Within PBEsol+D3, LiBe2Ge2 [#129] (remark: doubtful) is found to have an electronic density of states near the Fermi level (within about 0.2 eV) of 0.201 states/eV per atom. niobium-germanium [#221] was studied in PBE, where its electronic density of states near the Fermi level (within about 0.2 eV) equals 0.875 states/eV per atom. CrVCN [#123] (constrained to the CrTiCN lattice) was studied in PBE, where its electronic density of states near the Fermi level (within about 0.2 eV) equals 0.870 states/eV per atom, its Fermi velocity averaged over the Fermi surface equals 2.832 10⁵ m/s, its DOS spin polarization near E_F equals 22.62 % and its maximum atom-resolved spin moment equals 1.565 Bohr magnetons. Within r2SCAN, La2CCl [#166] is found to have an electronic density of states near the Fermi level (within about 0.2 eV) of 0.373 states/eV per atom and a Fermi velocity averaged over the Fermi surface of 5.191 10⁵ m/s. Within PBE, Li2ScTaS4 [P2/m] is found to have an electronic density of states near the Fermi level (within about 0.2 eV) of 0.343 states/eV per atom. Within PBE, WSiC2 [#186] (at p = 5 GPa) is found to have an electronic density of states near the Fermi level (within about 0.2 eV) of 0.455 states/eV per atom. NiCdO4 [#38] was studied in PBE+D3(BJ), where its electronic density of states near the Fermi level (within about 0.2 eV) equals 0.511 states/eV per atom, its DOS spin polarization near E_F equals -16.53 % and its maximum atom-resolved spin moment equals 0.181 Bohr magnetons. Within SCAN, Sn2Ge3Si3 [#160] (remark: doubtful) is found to have an electronic density of states near the Fermi level (within about 0.2 eV) of 0.022 states/eV per atom. Within LAK, Fe2ZrSi2 [#139] is found to have an electronic density of states near the Fermi level (within about 0.2 eV) of 0.525 states/eV per atom. V2ZnAl [#123] (constrained to the Mn2ZnAl lattice) was studied in SCAN, where its electronic density of states near the Fermi level (within about 0.2 eV) equals 0.596 states/eV per atom and its Fermi velocity averaged over the Fermi surface equals 3.491 10⁵ m/s. hexagonal WC [P-6m2] (-1.5% biaxial strain in the (0001) plane) was studied in PBEsol, where its electronic density of states near the Fermi level (within about 0.2 eV) equals 0.132 states/eV per atom, its strain energy per atom equals 13.83 meV atom⁻¹ and its ⟨σ_∥⟩ (tension positive) equals -14.59 GPa. NaAgGa8 [#12] was studied in LDA (remark: doubtful), where its electronic density of states near the Fermi level (within about 0.2 eV) equals 0.265 states/eV per atom. SbTaSe4 [#65] was studied in PBEsol+D3(BJ)-ATM+SOC, where its electronic density of states near the Fermi level (within about 0.2 eV) equals 0.269 states/eV per atom. NdMn2Si2 [#139] was studied in PBEsol, where its electronic density of states near the Fermi level (within about 0.2 eV) equals 1.563 states/eV per atom, its DOS spin polarization near E_F equals 56.22 % and its maximum atom-resolved spin moment equals 2.855 Bohr magnetons. Experimentally, NdMn2Si2 (I4/mmm) has an ordered moment of 2.83 μB (for Nd, 1.6 K, neutron diffraction). Within optB88-vdW, AlBNP [#8] is found to have an electronic density of states near the Fermi level (within about 0.2 eV) of 0.105 states/eV per atom. TaNbCN [#186] (under biaxial strain of +0.8% in the (0001) plane) was studied in LAK, where its electronic density of states near the Fermi level (within about 0.2 eV) equals 0.270 states/eV per atom. Within PBEsol, MnFe2Co2 [Imm2] (-3% uniaxial strain along [100], other dimensions held) (remark: doubtful) is found to have an electronic density of states near the Fermi level (within about 0.2 eV) of 1.580 states/eV per atom, a DOS spin polarization near E_F of 3.06 %, a maximum atom-resolved spin moment of 1.405 Bohr magnetons, a strain energy per atom of 11.53 meV atom⁻¹ and an axial stress under uniaxial loading (tensile positive) of -13.01 GPa. Within LAK, NiAs-type chromium(II) selenide (remark: not the ground state) is found to have an electronic density of states near the Fermi level (within about 0.2 eV) of 0.359 states/eV per atom, a DOS spin polarization near E_F of 95.82 % and a maximum atom-resolved spin moment of 3.789 Bohr magnetons. In the lab, CrSe (P63/mmc) shows an ordered moment of 2.9 μB (powder, for Cr, in the basal plane, neutron diffraction). Within PBE, Sn2Si3CGe4 [#160] is found to have an electronic density of states near the Fermi level (within about 0.2 eV) of 0.095 states/eV per atom. Within rSCAN, HfMoSe3Te [#156] is found to have an electronic density of states near the Fermi level (within about 0.2 eV) of 0.285 states/eV per atom. Within PBEsol, MnCoGe [#194] is found to have an electronic density of states near the Fermi level (within about 0.2 eV) of 0.760 states/eV per atom, a DOS spin polarization near E_F of -7.03 % and a maximum atom-resolved spin moment of 2.449 Bohr magnetons. Experiment gives it an ordered moment of 2.4 μB (hexagonal Ni2In-type, for Mn, NMR). NaNiTe2 [#15] was studied in PBEsol, where its electronic density of states near the Fermi level (within about 0.2 eV) equals 0.741 states/eV per atom, its DOS spin polarization near E_F equals -17.04 % and its maximum atom-resolved spin moment equals 0.212 Bohr magnetons. Within r2SCAN, Pd8PI [#81] is found to have an electronic density of states near the Fermi level (within about 0.2 eV) of 0.449 states/eV per atom. Within LAK, ScZnTlC2 [P-4m2] (at 20 GPa) (remark: doubtful) is found to have an electronic density of states near the Fermi level (within about 0.2 eV) of 0.028 states/eV per atom. Within PBE, Hf2Ti3N5 [#12] (under biaxial strain of -2.4% in the (001) plane) is found to have an electronic density of states near the Fermi level (within about 0.2 eV) of 0.389 states/eV per atom. MoCoNi2 [#216] was studied in PBE, where its electronic density of states near the Fermi level (within about 0.2 eV) equals 1.173 states/eV per atom, its Fermi velocity averaged over the Fermi surface equals 1.793 10⁵ m/s, its DOS spin polarization near E_F equals 20.09 % and its maximum atom-resolved spin moment equals 0.848 Bohr magnetons. Within LDA, TaVS5 [Pmm2] (+1.5% shear strain between [100] and [010]) is found to have an electronic density of states near the Fermi level (within about 0.2 eV) of 0.309 states/eV per atom, a strain energy per atom of 0.292 meV atom⁻¹ and a stress in shear of 0.273 GPa. Co2PtPd5 [#123] was studied in PBEsol, where its electronic density of states near the Fermi level (within about 0.2 eV) equals 1.504 states/eV per atom, its DOS spin polarization near E_F equals -59.75 % and its maximum atom-resolved spin moment equals 1.996 Bohr magnetons. SnPtSe4 [#10] was studied in rev-vdW-DF2 (remark: doubtful), where its electronic density of states near the Fermi level (within about 0.2 eV) equals 0.067 states/eV per atom. Ir3NiGe2Si2 [#6] was studied in r2SCAN, where its electronic density of states near the Fermi level (within about 0.2 eV) equals 0.250 states/eV per atom. Within PBE, AlB2-type yttrium diboride (-1.5% strain applied along the [1-100] axis) is found to have an electronic density of states near the Fermi level (within about 0.2 eV) of 0.324 states/eV per atom and a Fermi velocity averaged over the Fermi surface of 6.089 10⁵ m/s. NiAl2 [#71] was studied in PBEsol, where its electronic density of states near the Fermi level (within about 0.2 eV) equals 0.269 states/eV per atom and its Fermi velocity averaged over the Fermi surface equals 7.737 10⁵ m/s.